DFT results

We ran GW (G₀W₀@PBEsol) on ScV2 (space group P6/mmm) and found that its calculated band gap is 0.00 eV.

When Zn$_3$Hg$_2$S$_3$Te$_2$ (space group R3m) is calculated with r2SCAN+rVV10, the enthalpy of formation is -0.49 eV per atom.

We ran PET-OMat-S (machine-learned potential) on RhTa (space group P4/nmm) and found that its c$_{44}$ is 81.36 GPa and its Poisson's ratio (Voigt–Reuss–Hill average) is 0.373.

We ran LMBJ on Zn$_3$CdO$_4$ (space group P$\bar{4}$m2) (-2.25% (001) biaxial strain) and found that its calculated minimum direct energy gap is 2.039 eV. Experimentally, Zn3CdO4 (alloy, P63mc) has a band gap of 2.46 eV (film, near-band-edge luminescence).

When ZnRh$_2$Fe (space group P4/mmm) is calculated with PBEsol, the bulk modulus B$_0$ is 215 GPa.

We ran r2SCAN on W4Ta3ReSn4 (space group Amm2) and found that its electronic DOS in a window of about ±0.4 eV centered on the Fermi energy is 0.499 states/eV per atom.

When Sr$_4$SSe$_3$ (space group Cmmm) is calculated with TM, the orientationally averaged effective hole mass (harmonic average) is 0.474 m0.

We ran PET-OMat-S+D3(BJ) (machine-learned potential) on Al$_4$Ge$_4$Te$_3$S (space group Pm) and found that its lowest q = 0 optical phonon frequency ν$_{opt}$ (minus sign if imaginary) is 39.88 cm-1.